Computed values

[DFT-HSE06] Na2Ni3Se4 in Immm: calculated band gap = 1.02 eV
[r²SCAN+U] WOCl2 in C2/c: net magnetic moment = 0.00 μB/atom
[rev-vdW-DF2] Pb3Bi2Te6 in R-3m: calculated band gap = 0.51 eV
[DFT-r2SCAN] WReRh in Ama2: net magnetic moment = 0.00 μB/atom
[DFT-r2SCAN] Na4CoO4 in P21/c: largest atomic moment = 2.94 μB, magnetisation = 0.00 T, lead of parallel spins over the best other order = -13 meV per magnetic atom
[r²SCAN+rVV10] Li2MgF4 in R-3m: formation energy = -3.33 eV/atom
[r²SCAN+rVV10] K2Na3AuO4 in C2/m: volume = 16.3 Å³/atom
[r²SCAN+rVV10] KTl2PdBr5 in P4/mmm: largest atomic moment = 0.58 μB, magnetisation = 0.00 T
[DFT-r2SCAN] LiReNF5 in P-1: largest atomic moment = 0.62 μB, magnetisation = 0.00 T, lead of parallel spins over the best other order = -43.2 meV per magnetic atom
[DFT-r2SCAN] KLaF4 in P-6: calculated band gap = 7.19 eV
[r²SCAN+U] Sr2CrOsO6 in P4/mbm: net magnetic moment = 0.00 μB/atom; vs expt.: Sr2CrOsO6 (R-3): saturation moment per atom = 0.022 μB (polycrystal, 4.5 K, vibrating-sample magnetometry up to 35 T)
[DFT-PBE] TiSe2 in P-3m1, spin polarisation off: formation energy = -1.12 eV/atom
[DFT-r2SCAN] CuW3Se6 in Cmc21: net magnetic moment = 0.00 μB/atom
[DFT-r2SCAN] CuRuO3 in C2: largest atomic moment = 0.89 μB, magnetisation = 0.00 T
[r²SCAN+rVV10] KSbO3 in R-3: calculated band gap = 3.62 eV
[r²SCAN+U] K2CoAlO4 in C2: largest atomic moment = 2.76 μB, magnetisation = 0.00 T, lead of parallel spins over the best other order = -213 meV per magnetic atom
[r²SCAN+U+rVV10] ordered CsCrBr2.5Cl0.5 in Cmmm: volume = 29.7 Å³/atom
[DFT-r2SCAN] GdPdGa2 in Cmcm: net magnetic moment = 1.83 μB/atom
[r²SCAN+U] MoB2O6 in Pmn21: formation energy = -2.27 eV/atom
[DFT-r2SCAN] Ag2MnIn in Fm-3m: largest atomic moment = 4.28 μB, magnetisation = 0.69 T, size of the spin polarisation at Fermi level = 27 %, lead of parallel spins over the best other order = 14 meV per magnetic atom
[DFT-PBE] GaMo4S8 in F-43m: largest atomic moment = 0.16 μB, magnetisation = 0.05 T, size of the spin polarisation at Fermi level = 78 %, lead of parallel spins over the best other order = 6 meV per magnetic atom
[r²SCAN+rVV10] LiOH in Ama2: density = 1.75 g/cm³, energy above competing phases = -73 meV/atom, cohesive energy = 3.94 eV/atom; vs expt.: LiOH (P4/nmm): density = 1.45 g/cm³ (298 K), cohesive energy = 263.68 kcal/mol, or 3.8114 eV per atom (single crystal, 0 K)
[DFT-r2SCAN] YNiCu4 in P-6m2: volume = 14.2 Å³/atom
[DFT-r2SCAN] Li6Cd3As4 in P-42m: volume = 18.6 Å³/atom
[a learned potential, harmonic, on a structure that the potential relaxed and DFT didn't] BaNb2O6 in P63/mcm: lowest optical phonon at Γ (negative if imaginary) by a learned potential = -110 cm⁻¹, highest phonon at Γ without the LO shift by a learned potential = 764 cm⁻¹, lowest phonon among the waves that double the cell (negative if imaginary) by a learned potential = -109 cm⁻¹, most imaginary phonon (negative, or 0 if there is none) by a learned potential = -110 cm⁻¹, top of the phonon spectrum by a learned potential = 795 cm⁻¹
[GW (G0W0 from r²SCAN)] CaO2 in C2/c, start: r²SCAN: calculated band gap = 6.37 eV
[r²SCAN+rVV10] SmBiPo in P4/nmm: formation energy = -1.11 eV/atom
[DFT-r2SCAN] CoCl2·2H2O in C2/m: calculated band gap = 1.74 eV
[DFT-HSE06] Na2FeSiSe4 in I-4: calculated band gap = 2.90 eV
[DFT-r2SCAN] Re4As6S3 in R3m: density = 8.75 g/cm³, energy above competing phases = -28 meV/atom, cohesive energy = 4.68 eV/atom
[DFT-PBE] LaRuGe in P4/nmm: formation energy = -0.68 eV/atom
[r²SCAN+rVV10] Tl5InTe4 in P-1: volume = 34.8 Å³/atom